DFT results

| formula | space group | case | method | remark | result | experiment |
|---|---|---|---|---|---|---|
| silver aluminum telluride | I-42d, #122 | substitutional Hg impurity at the Ag site, Hg doping level: 12.5% | PBE+D3(BJ) | doubtful: the moment doesn't fit the electron count, so bands are partly filled on this k-mesh | net magnetic moment of the simulation cell (spin only) 0.501 Bohr magnetons; max. atomic spin moment m_s 0.114 Bohr magnetons | - |
| Sc2CSe(11-20) slab | R3m, #160 | slab thickness = 5.7 Å | GGA-PBE | - | E_vac − E_CBM 2.92 eV | - |
| MgAg6Zn | P4/mmm, #123 | neutral antisite Zn on the Mg sublattice, relative to the pure elements, supercell of 32 atoms | DFT-LDA | doubtful: it includes the strain energy of another functional's geometry | E_f 0.83 eV | - |
| MgHg2STe2 | P3m1, #156 | substitutional Sb impurity at the Mg site, 1/4 substitution | GGA-PBEsol | - | substitutional energy 2.80 eV | - |
| InGa4YN6 | P3m1 | As substituting for N (site 3 of 6), 1 in 18 | MACE-MPA-0+D3(BJ) (machine-learned potential) | - | substitutional energy 1.19 eV | - |
| MnCoAlSi | F-43m, #216 | - | GGA-PBE | - | lattice constant a 5.639 Å; ρ 6.259 g/cc; ⟨d_NN⟩ 2.442 Å; average nearest-neighbor distance around Co (CN = 8) 2.442 Å | - |
| Ni2MnFe | P4/mmm, #123 | - | WC | - | density of states within about 0.2 eV of the Fermi energy 0.810 states/eV per atom; ⟨v_F⟩ 3.289 10⁵ m/s; spin polarisation of the electronic states near the Fermi level -34.64 %; max. atomic spin moment m_s 3.249 Bohr magnetons | - |
| Mg2Zn3O5 | R3m, #160 | substitutional Mn impurity at the Zn site (site 3 of 3), Mn doping level: 16.7% | GGA-PBEsol | - | net magnetic moment of the simulation cell (spin only) 4.938 Bohr magnetons; max. atomic spin moment m_s 4.291 Bohr magnetons | - |
| indium nitride(11-20) slab | - | slab thickness = 7.2 Å | HSEsol | - | theoretical band-gap energy 1.21 eV | bulk InN (P63mc): band gap = 0.7 eV (photoluminescence) |
| Ta3MoCo2 | Fmm2 | (110) surface, 4.2 Å film | EAM (force field) | - | surface energy γ 2.13 J/m2 | - |
| VCo2Sn | Fm-3m | (110) surface, 8.4 Å film | GGA-PBEsol | - | surface energy γ 1.61 J/m2 | - |
| TiMoTe4 | - | free-standing 2D crystal | revPBE | doubtful | electron work function 4.92 eV | - |
| Sn2SiGeO8 | Immm | - | GGA-PBEsol | - | SnGeO4–SnSiO4 mixing energy (Cmmm endmembers as reference) 2.774 meV per atom; orientationally averaged effective hole mass (harmonic average) 1.370 m₀ | - |
| Pb6S3SeTe2(100) slab | C2/m, #12 | slab thickness = 19.8 Å | GGA-PBE | - | theoretical band-gap energy 0.54 eV | - |
| tetragonal BaTiO3 | P4mm | neutral O vacancy (next to 2 Ti), 30-atom cell | rSCAN | - | max. atomic spin moment m_s 0.335 Bohr magnetons | - |
| ScAl2GaO6 | R3, #146 | - | SevenNet-0+D3(BJ) (machine-learned potential) | - | average volume per atom 9.6 Å³/atom | - |